Computed values

At the GFN1-xTB (tight binding) level, In₂Ga₂AlP₄As [Cm, No. 8] shows a volume of 23.5 Å³ per atom.
According to PBE+D3(BJ), a neutral Se-on-Te antisite (next to 2 Bi and 1 Sb) in BiSb3Se3Te3 [Pm] (40-atom cell, from the pure elements) has a defect formation energy of -0.23 eV.
According to GGA-PBEsol, Ga substituting for Zn in Cd3ZnS2Se2 [P3m1] (1 in 4) has a substitution energy of 0.83 eV.
According to PBE+D3(BJ), a neutral cadmium-on-zinc antisite in ordered Cd₀.₅Zn₀.₅Se [R3m, No. 160] (biaxially strained by +2% in the (0001) plane ({111} in cubic notation), cell of 28 atoms, elemental reference states) has a defect formation energy of 0.00 eV.
According to GGA-PBE, an indium-on-lead substitution in galena (PbS) [Fm3̄m, No. 225] (doped with 6.25% indium) has a lattice constant a of 5.996 Å, a mean distance from the doped site to its 6 nearest neighbours of 2.935 Å and a change in volume per atom of -0.579 %.
At the PBE+D3(BJ) level, Br substituting for Te (site 3 of 5) in Sb4STe5 [P1] (1 in 15) (remark: doubtful) shows a substitution energy of -0.27 eV.
According to r2SCAN meta-GGA, the (110) surface of KHg2 [Imma] (10.8 Å film) (remark: doubtful) has a mean distance to the nearest neighbour of 3.213 Å and a shortest distance between two atoms of 3.038 Å.
According to GGA-PBE, FeB-type ZrGe has a lattice constant a of 7.106 Å, a lattice constant b of 3.941 Å, a lattice constant c of 5.424 Å, a density of 7.164 g/cm³, a mean distance to the nearest neighbour of 2.713 Å and a shortest distance between two atoms of 2.672 Å.
According to r2SCAN meta-GGA, a neutral oxygen vacancy (site 2 of 3) in Ti₃Se₂O₄ [C2, No. 5] (vs. pure elements, 27 atoms/cell) (remark: doubtful: it includes the strain energy of another functional's geometry) has a defect formation energy of 6.24 eV.
At the GGA-PBE level, a (0 0 1)-oriented surface of rock-salt LaSe [Fm3̄m, No. 225] (slab thickness = 9.2 Å) shows a density of states within about 0.2 eV of the Fermi level of 0.514 states/eV per atom.
According to DFT-LDA, a phosphorus-on-tellurium substitution in a sheet of PtTe₂ (doped with 4.17% phosphorus) (remark: doubtful) has a net spin moment of the cell of 0.500 μB and a largest spin moment on one atom of 0.158 μB.
According to GGA-PBEsol, a selenium-on-antimony substitution in Ca₃NSb [Pm3̄m, No. 221] (1/7 substitution) has a theoretical widest gap near the Fermi level of 0.450 eV and a theoretical gap between filled and empty levels of 0.000 eV.
At the PBE+D3(BJ) level, a sheet of CdGeBr6 [R3] (3 layers) (remark: doubtful) shows an electron affinity of 5.53 eV.
According to PBE+D3(BJ), a 2D sheet of GaS [R3̄m, No. 166] (3L) has a theoretical smallest direct gap of 1.868 eV. In the lab, GaS (3-layer polytype, R-3m) shows a band gap of 2.55 eV (film, room-temperature photoluminescence).
According to HSE06+D3(BJ)-ATM, a (101̄0)-oriented surface of w-AlN (slab thickness = 10.8 Å) has an ionization potential of 6.36 eV. Measurements on AlN (P63mc) find an ionisation energy of 9.5 eV (air-exposed epitaxial film, unchanged after sputter and anneal, synchrotron ARUPS).
At the GGA-PBE level, a (0 1 0)-oriented surface of ordered Ga₀.₂₅Al₀.₇₅N [Cm, No. 8] (slab thickness = 7.9 Å) shows an electron affinity of 3.31 eV.